{"compound": "Co2KS2", "space_group": "I4/mmm", "method": "HSE06 hybrid DFT", "N(E) within ~0.2 eV of EF [states/eV per atom]": 0.136, "spin polarization near the Fermi level [%]": -100, "maximum site-projected spin moment [μB]": 2.340}
{"compound": "CrSb2Ti6", "space_group": "Amm2", "system": "[001] axis strained by +2%, remaining dimensions unchanged", "method": "OFR2", "N(E) within ~0.2 eV of EF [states/eV per atom]": 1.063}
{"compound": "manganese aluminium boride MAB phase", "system": "-1.2% (100) biaxial strain", "method": "DFT-LDA", "N(E) within ~0.2 eV of EF [states/eV per atom]": 0.664, "maximum site-projected spin moment [μB]": 0.000, "experimental value": "unstrained Mn2AlB2 (Cmmm): ordered moment = 0.71 μB (for Mn, at 1.6 K, by neutron diffraction)"}
{"compound": "AlPd8", "space_group": "I4/mmm", "system": "at 6 gigapascals", "method": "mBEEF", "N(E) within ~0.2 eV of EF [states/eV per atom]": 0.975}
{"compound": "Ag5Li3", "space_group": "P4/mmm", "system": "at 6 GPa", "method": "WC", "N(E) within ~0.2 eV of EF [states/eV per atom]": 0.325}
{"compound": "Y2Mn2Ga2B", "space_group": "C2/m", "system": "+0.5% biaxial strain in the (100) plane", "method": "HISS", "remark": "doubtful: it relaxed to a cell whose proportions differ from the given one's by over 8%", "N(E) within ~0.2 eV of EF [states/eV per atom]": 0.254, "strain energy [meV atom⁻¹]": 0.456, "mean biaxial stress (tension positive) [GPa]": 0.918}
{"compound": "BPt6Zr2", "space_group": "Fm-3m", "method": "WC", "N(E) within ~0.2 eV of EF [states/eV per atom]": 1.117}
{"compound": "Ti2MnFeIr2Al2", "space_group": "P-4m2", "method": "PBEsol+SOC", "N(E) within ~0.2 eV of EF [states/eV per atom]": 0.578, "maximum site-projected spin moment [μB]": 0.931, "maximum absolute site-resolved orbital moment m_orb [μB]": 0.064}
{"compound": "CGeZr2 MAX phase", "system": "+1.5% (0001) biaxial strain", "method": "GGA-PBEsol", "N(E) within ~0.2 eV of EF [states/eV per atom]": 0.367, "strain energy [meV atom⁻¹]": 6.103, "mean biaxial stress (tension positive) [GPa]": 3.970}
{"compound": "IrMn3", "space_group": "P63/mmc", "method": "HSE06 hybrid DFT", "N(E) within ~0.2 eV of EF [states/eV per atom]": 0.837}
{"compound": "Au2Mn", "space_group": "I4/mmm", "method": "WC", "N(E) within ~0.2 eV of EF [states/eV per atom]": 0.316, "average electron speed at the Fermi level [10⁵ m/s]": 8.045, "spin polarization near the Fermi level [%]": 0.09, "maximum site-projected spin moment [μB]": 3.744, "experimental value": "ordered moment = 3.5 μB (for Mn)"}
{"compound": "Nb2Ru3Ti3", "space_group": "Cmmm", "system": "shear strain of +4.5% between the [010] and [100] directions", "method": "GGA-PBEsol", "N(E) within ~0.2 eV of EF [states/eV per atom]": 0.701, "strain energy [meV atom⁻¹]": 6.946, "shear stress [GPa]": 3.254}
{"compound": "hexagonal chromium heminitride", "method": "GGA-PBEsol", "N(E) within ~0.2 eV of EF [states/eV per atom]": 1.013, "Hill shear modulus [GPa]": 157.2, "Hill-averaged Young's modulus [GPa]": 404.4, "elastic modulus C11 [GPa]": 521.3, "elastic modulus C12 [GPa]": 172.8, "elastic modulus C13 [GPa]": 251.7, "experimental value": "Young's modulus = 313.8 GPa (hexagonal)"}
{"compound": "C4SiTaTi2", "space_group": "P3m1", "system": "-1.5% (10-10) biaxial strain", "method": "DFT-LDA", "N(E) within ~0.2 eV of EF [states/eV per atom]": 0.289}
{"compound": "B2Ni5", "space_group": "Cmmm", "method": "HSE06 hybrid DFT", "N(E) within ~0.2 eV of EF [states/eV per atom]": 0.316, "spin polarization near the Fermi level [%]": -24.86, "maximum site-projected spin moment [μB]": 1.040}
{"compound": "Co2HfSi2", "space_group": "I4/mmm", "system": "[110] axis strained by +3%, remaining dimensions unchanged", "method": "r²SCAN+rVV10", "N(E) within ~0.2 eV of EF [states/eV per atom]": 0.515}
{"compound": "Fe2Pd7", "space_group": "P-62m", "system": "on the lattice of Fe2Ni7", "method": "GGA-PBEsol", "N(E) within ~0.2 eV of EF [states/eV per atom]": 0.746, "spin polarization near the Fermi level [%]": -14.78, "maximum site-projected spin moment [μB]": 2.707}
{"compound": "Mg2NiGaO6", "space_group": "R3", "system": "+1% biaxial strain in the (0001) plane, other dimensions held", "method": "GGA-PBEsol", "N(E) within ~0.2 eV of EF [states/eV per atom]": 0.588, "spin polarization near the Fermi level [%]": -68.97, "maximum site-projected spin moment [μB]": 0.227, "strain energy [meV atom⁻¹]": 2.281, "mean biaxial stress (tension positive) [GPa]": 4.223}
{"compound": "CoMoNb", "space_group": "P3m1", "method": "mBEEF", "N(E) within ~0.2 eV of EF [states/eV per atom]": 0.878, "average electron speed at the Fermi level [10⁵ m/s]": 3.700, "spin polarization near the Fermi level [%]": -8.20, "maximum site-projected spin moment [μB]": 1.661}
{"compound": "IrMn5", "space_group": "Amm2", "system": "in the unit cell of Mn5Ni", "method": "r²SCAN-L", "N(E) within ~0.2 eV of EF [states/eV per atom]": 1.068}
{"compound": "NdAgIn3", "space_group": "I4mm", "method": "r2SCAN meta-GGA", "N(E) within ~0.2 eV of EF [states/eV per atom]": 1.124, "spin polarization near the Fermi level [%]": 72.37, "maximum site-projected spin moment [μB]": 3.012}
{"compound": "Co2Nb3Si4V", "space_group": "C2", "method": "HSE06 hybrid DFT", "N(E) within ~0.2 eV of EF [states/eV per atom]": 0.438}
{"compound": "BaGe2PdSi", "space_group": "I4mm", "method": "WC", "N(E) within ~0.2 eV of EF [states/eV per atom]": 0.386}
{"compound": "Hf2NbSe3Te3", "space_group": "P3m1", "system": "+1% biaxial strain in the (0001) plane", "method": "rev-vdW-DF2", "N(E) within ~0.2 eV of EF [states/eV per atom]": 0.454, "strain energy [meV atom⁻¹]": 1.846, "mean biaxial stress (tension positive) [GPa]": 1.158}
{"compound": "Fe5Si", "space_group": "P-62m", "system": "-0.5% (0001) biaxial strain", "method": "GGA-PBEsol", "N(E) within ~0.2 eV of EF [states/eV per atom]": 1.137, "spin polarization near the Fermi level [%]": 17.50, "maximum site-projected spin moment [μB]": 0.948, "magnetocrystalline anisotropy energy E_MCA (positive favors an easy axis) [meV atom⁻¹]": -0.011, "K_MCA (> 0 for an easy axis) [MJ/m³]": -0.174, "M_orb for the most magnetic atomic species [μB]": 0.022}
{"compound": "Mo2V", "space_group": "P21/m", "method": "rMS-RPBEl", "N(E) within ~0.2 eV of EF [states/eV per atom]": 0.615}
{"compound": "NiIn2AlO6", "space_group": "R3", "method": "r²SCAN-L", "N(E) within ~0.2 eV of EF [states/eV per atom]": 0.391, "spin polarization near the Fermi level [%]": 100, "maximum site-projected spin moment [μB]": 0.907}
{"compound": "manganese tetraboride (MnB4)", "space_group": "Pnnm", "system": "+0.75% strain applied along the [100] axis", "method": "GGA-PBEsol", "N(E) within ~0.2 eV of EF [states/eV per atom]": 0.198, "spin polarization near the Fermi level [%]": -11.48, "maximum site-projected spin moment [μB]": 0.531, "strain energy [meV atom⁻¹]": 0.459, "uniaxial stress (tension positive) [GPa]": 3.660}
{"compound": "Sc3S4", "space_group": "Cmmm", "method": "LDA+SOC", "N(E) within ~0.2 eV of EF [states/eV per atom]": 0.279}
{"compound": "Mn3O4Sr", "space_group": "P4/mmm", "method": "r2SCAN meta-GGA", "N(E) within ~0.2 eV of EF [states/eV per atom]": 0.248, "maximum site-projected spin moment [μB]": 3.873}
{"compound": "AgAu2Sn4", "space_group": "R-3m", "method": "r²SCAN+SOC", "N(E) within ~0.2 eV of EF [states/eV per atom]": 0.372}
{"compound": "Mo3Ti4", "space_group": "R-3m", "method": "GGA-PBEsol", "N(E) within ~0.2 eV of EF [states/eV per atom]": 1.662, "Hill shear modulus [GPa]": 40.46, "Hill-averaged Young's modulus [GPa]": 112.7, "elastic modulus C11 [GPa]": 233.0, "elastic modulus C12 [GPa]": 161.5, "elastic modulus C13 [GPa]": 147.3}